{"formula": "LaTeO3F", "sg": "P-1", "xc": "DFT-PBEsol", "wavenumber of the lowest-lying optical phonon at the Brillouin zone centre (negative if imaginary) [1/cm]": 35.72, "mean electronic dielectric constant ε∞": 3.334, "directionally averaged long-wavelength refractive index": 1.826}
{"formula": "HfSi", "sg": "Cmcm", "xc": "DFT-HSE06", "remark": "without LO-TO splitting", "ω_max(Γ) [1/cm]": 413}
{"formula": "ScAl3AsS3", "sg": "Immm", "xc": "DFT (LDA)", "N(E) within ~0.4 eV of EF [states/eV per atom]": 0.490}
{"formula": "ScZrF6", "sg": "Fm-3m, no. 225", "xc": "SCAN", "N(E) within ~0.2 eV of EF [states/eV per atom]": 0.615}
{"formula": "RaGa2H6", "sg": "R3m, no. 160", "xc": "r2SCAN+SOC", "mean atomic volume [Å³/atom]": 17.7}
{"formula": "Au3InSb2", "sg": "I4/mmm, no. 139", "xc": "rev-vdW-DF2", "mean atomic volume [Å³/atom]": 23.3}
{"formula": "CaCoOS", "sg": "Cmc2_1, no. 36", "case": "sheared by +4.5% between the [010] and [100] axes", "xc": "DFT-HSE06", "calculated energy gap [eV]": 3.22}
{"formula": "cubic barium silicide", "case": "+2.4% biaxial strain parallel to (001)", "xc": "SOGGA", "wavenumber of the lowest-lying optical phonon at the Brillouin zone centre (negative if imaginary) [1/cm]": 54.16}
{"formula": "WMo3", "sg": "Cmmm, no. 65", "xc": "DFT-PBEsol", "bulk resistivity at room temperature [μΩ cm]": 5.6}
{"formula": "Co3PtNi2", "sg": "P3m1, no. 156", "xc": "EAM (force field)", "wavenumber of the lowest-lying optical phonon at the Brillouin zone centre (negative if imaginary) [1/cm]": 50.25}
{"formula": "Cd2Hg2ZnTe5", "sg": "R3m, no. 160", "xc": "DFT-PBEsol", "remark": "without LO-TO splitting", "ω_max(Γ) [1/cm]": 179}
{"formula": "α-Rh2As", "xc": "DFT-r2SCAN", "formation energy from the elements [eV atom⁻¹]": -0.53}
{"formula": "La4Zr4Bi3Pb", "sg": "I4mm, no. 107", "xc": "PET-MAD-S 1.6 (machine-learned potential)", "Voigt–Reuss–Hill shear modulus [GPa]": 25.73, "VRH-averaged elastic modulus E [GPa]": 67.37, "frequency of the highest optical mode at Γ in the computed cell [1/cm]": 176.8, "mixing energy relative to LaZrBi and LaZrPb in the P4/nmm structure [meV atom⁻¹]": -1.368, "isotropic Poisson ratio (VRH)": 0.309, "longitudinal sound velocity vl (polycrystalline) [km s⁻¹]": 3.357}
{"formula": "ScNiCoIn", "sg": "F-43m", "xc": "DFT-r2SCAN", "formation energy from the elements [eV atom⁻¹]": -0.38}
{"formula": "NbCuZn2", "sg": "Cmmm", "xc": "DFT-HSE06", "calculated energy gap [eV]": 0.00}
{"formula": "RhNiAs", "sg": "F-43m", "xc": "DFT-HSE06", "remark": "doubtful: it includes the strain energy of another functional's geometry", "formation energy from the elements [eV atom⁻¹]": -0.46}
{"formula": "Sc3SeS2", "sg": "Cmcm, no. 63", "xc": "DFT-PBEsol", "longitudinal sound velocity vl (polycrystalline) [km s⁻¹]": 6.577, "aggregate shear-wave velocity VS [km s⁻¹]": 3.800, "θD from the mean sound velocity [K]": 477.6}
{"formula": "MnPd2Pb", "sg": "Fm-3m, no. 225", "case": "+1.2% biaxial strain parallel to (001)", "xc": "LAK", "N(E) within ~0.2 eV of EF [states/eV per atom]": 0.420, "Fermi-surface average of vF [10⁵ m/s]": 7.306, "spin polarisation in the vicinity of the Fermi level [%]": -8.95, "max. atomic spin moment ms [μ_B]": 4.322, "E_strained − E_unstrained [meV atom⁻¹]": -0.346, "avg. in-plane stress (+ = tension) [GPa]": 0.293}
{"formula": "BaTiNb2O8", "sg": "P-3m1, no. 164", "xc": "DFT-r2SCAN", "conduction-band effective mass [m₀]": 1.25}
{"formula": "3R-niobium(IV) selenide", "case": "+0.5% biaxial strain parallel to (0001)", "xc": "BEEF-vdW", "wavenumber of the lowest-lying optical phonon at the Brillouin zone centre (negative if imaginary) [1/cm]": 122.7}
{"formula": "Rh3As2", "sg": "P-4m2, no. 115", "xc": "DFT-r2SCAN", "calculated energy gap [eV]": 0.00}
{"formula": "AcSBr", "sg": "P4/nmm, no. 129", "case": "uniaxially strained by +2.4% along [001], zero transverse strain", "xc": "DFT-r2SCAN", "static relative permittivity": 12.9}
{"formula": "Cs2InGaSe4", "sg": "C2, no. 5", "xc": "PET-MAD-S 1.6 (machine-learned potential)", "mean atomic volume [Å³/atom]": 36.4}
{"formula": "Si2S3", "sg": "R-3m", "xc": "SCAN+rVV10", "mean atomic volume [Å³/atom]": 17.5}
{"formula": "LiZn2ScSe4", "sg": "I-42m, no. 121", "case": "external pressure of 1 GPa", "xc": "DFT-HSE06", "calculated energy gap [eV]": 3.24}
{"formula": "Cu2VS4", "sg": "P-42m", "xc": "SCAN+rVV10", "N(E) within ~0.4 eV of EF [states/eV per atom]": 0.619}
{"formula": "ScNbFe4", "sg": "F-43m, no. 216", "xc": "PET-OMat-S (machine-learned potential)", "remark": "without LO-TO splitting", "ω_max(Γ) [1/cm]": 347}
{"formula": "Mg2ZnHgS4", "sg": "P-42m, no. 111", "xc": "PET-OMat-S (machine-learned potential)", "wavenumber of the lowest-lying optical phonon at the Brillouin zone centre (negative if imaginary) [1/cm]": 44.61}
{"formula": "CoSn2", "sg": "I4/mcm", "case": "+3% uniaxial strain along [110]", "xc": "CHGNet 0.3.0 (machine-learned potential)", "mean atomic volume [Å³/atom]": 18.9, "observed": "unstrained CoSn2 (I4/mcm): volume = 18.42 Å³/atom (diffraction)"}
{"formula": "Ca4AsSeSCl", "sg": "I-4m2", "case": "-0.5% uniaxial strain along [100]", "xc": "DFT-r2SCAN", "remark": "without LO-TO splitting", "ω_max(Γ) [1/cm]": 228}
{"formula": "Zr4CN", "sg": "Cmmm", "case": "+1% biaxial strain in the (010) plane", "xc": "DFT-PBEsol", "remark": "without LO-TO splitting", "ω_max(Γ) [1/cm]": 593}
{"formula": "InAl4PAs4", "sg": "Imm2, no. 44", "xc": "DFT-HSE06", "a [angstrom]": 4.044, "lattice parameter b [angstrom]": 4.044, "length of lattice vector c [angstrom]": 28.64, "calculated density [g/cm^3]": 3.924, "average nearest-neighbor distance [angstrom]": 2.459}